Task: estimate the DFT-r2SCAN result for Ge1 Na1 Sb1 (P63mc) (biaxial ε∥ = +2%, (0001) plane).
Answer: lattice constant a 4.128 Å, c 11.60 Å, crystallographic density Dx 4.217 g/cm3, ⟨dNN⟩ 2.882 Å, minimum distance from Ge to its nearest neighbors 2.734 Å and longest center-to-vertex distance in the Ge coordination polyhedron 2.734 Å

Task: estimate the DFT-r2SCAN result for In1 Pd3 (Pm-3m) (biaxial ε∥ = +1.5%, (111) plane) (remark: without LO-TO splitting).
Answer: top zone-centre optical mode 190 1/cm

Q: What does DFT (LDA) give for RbKNaSb (F-43m)?
A: The isotropic shear modulus μ (Hill approximation) is 10.44 GPa, the E_Hill is 26.72 GPa, the elastic modulus C11 is 32.07 GPa, the elastic modulus C12 is 14.31 GPa and the elastic modulus C44 is 11.62 GPa.

Task: estimate the Stillinger-Weber (force field) result for Cd2 Se7 Zn5 (R3m).
Answer: isotropic shear modulus μ (Hill approximation) 29.55 GPa, E_Hill 76.56 GPa, elastic modulus C11 113.5 GPa, elastic modulus C12 45.92 GPa, elastic modulus C13 37.19 GPa and elastic modulus C33 96.94 GPa

Task: estimate the DFT-PBEsol result for As1 In7 N2 P4 (R3m) (-2.25% [11-20] uniaxial strain).
Answer: volume 22.6 Å³ per atom

Q: What does DFT-HSE06 give for Ba3 O9 Pb1 Zr2 (P-3m1)?
A: The lattice constant a is 5.959 Å, the c is 7.300 Å, the crystallographic density Dx is 6.996 g/cm3, the ⟨dNN⟩ is 2.267 Å and the mean bond length at the Zr site for 6-fold coordination is 2.088 Å.

Q: What does DFT-PBEsol give for Ag1 Al1 Cd1 Te3 (Cm)?
A: The electron effective mass m* is 0.08 m0.

Experimentally, PdCoO2 (delafossite, R-3m) at ambient pressure has a resistivity of 2.6 μΩ cm (in the basal plane, 300 K, transport).
Q: What does DFT-r2SCAN give for delafossite PdCoO2 (R-3m) (P = 7.5 GPa)?
A: The bulk resistivity at room temperature is 3.9 uOhm cm.

Q: What does optPBE-vdW give for berndtite (SnS2) (P-3m1) (-1% [1-100] uniaxial strain)?
A: The volume is 24.1 Å³ per atom.

Q: What does DFT-PBEsol give for Li2 Na1 Rh3 Sn3 Zr3 (Imm2) (P = 6 GPa)?
A: The volume is 16.1 Å³ per atom.

Task: estimate the DFT-PBEsol result for TiTa2Mo5 (I4/mmm).
Answer: elastic modulus C44 61.36 GPa, ν_VRH 0.351, isotropic aggregate VP 5.435 km s⁻¹, isotropic aggregate VS 2.604 km s⁻¹ and Debye temperature from elastic constants 347.4 K

Q: What does r²SCAN+D3(BJ)-ATM give for F1 Na1 O4 S1 Zn1 (C2/c)?
A: The volume is 11.4 Å³ per atom.

Q: What does DFT (LDA) give for Mo2 N3 Ta1 (R32)?
A: The density of states N(E) averaged over approximately EF ± 0.4 eV is 0.506 states/eV per atom.

Q: What does DFT-HSE06 give for Ag2 Ba1 S2 (P-3m1)?
A: The calculated minimum direct band gap is 2.064 eV.

Q: What does PET-OMAD-S+D3(BJ) (machine-learned potential) give for Cl2 Hf1 Se2 (P-1)?
A: The volume is 22.9 Å³ per atom.

Q: What does DFT-PBEsol give for Cu2 Pt3 (R-3m) (P = 12 GPa)?
A: The volume is 13.1 Å³ per atom.

Task: estimate the HSEsol result for Nb10 Pb1 Sn1 (C2/m) (-1.5% [100] uniaxial strain).
Answer: density of states N(E) averaged over approximately EF ± 0.4 eV 0.619 states/eV per atom, total energy per atom referenced to zero strain 1.907 meV per atom and uniaxial normal stress (compression negative) -2.128 GPa

Experiment gives Mn1 Se2 (P-3m1) a saturation moment per atom of 1.3 μB (monolayer, film, approximate, MBE-grown on GaSe-seeded GaAs).
Task: estimate the SCAN result for Mn1 Se2 (P63/mmc) (remark: not the ground state).
Answer: magnetic moment 1.00 μB per atom

Task: estimate the DFT-PBEsol result for Cl2 I2 In1 Na1 Rb2 (P2/m).
Answer: isotropic aggregate VS 1.356 km s⁻¹ and Debye temperature from elastic constants 135.2 K

Q: What does evGW@r²SCAN give for CdZnTe2 (Pmm2) (-1% biaxial strain in the (001) plane)?
A: The calculated bandgap energy is 2.01 eV.

Task: estimate the DFT-PBEsol result for Pb2Sn2HgTe5 (Cm).
Answer: wavenumber of the lowest-lying optical phonon at the Brillouin zone centre (negative if imaginary) 16.27 1/cm

Q: What does BEEF-vdW give for La2 Na1 O3 S3 Ta1 (Pc) (remark: doubtful: it includes the strain energy of another functional's geometry)?
A: The enthalpy of mixing ΔH_mix from the P21/c end members NaLa2TaO6 and NaLa2TaS6 is 29.67 meV per atom.

Q: What does DFT-PBEsol give for HgCdSe2 (R3m)?
A: The formation energy from the elements is -0.39 eV atom⁻¹.

Task: estimate the DFT-r2SCAN result for Al3 In1 Sb5 Sc1 (Imm2).
Answer: crystallographic density Dx 4.434 g/cm3, ⟨dNN⟩ 2.717 Å, lattice constant a 4.453 Å, b lattice parameter 4.454 Å, c 32.08 Å and avg. NN distance at the Sc site (4 neighbors) 2.847 Å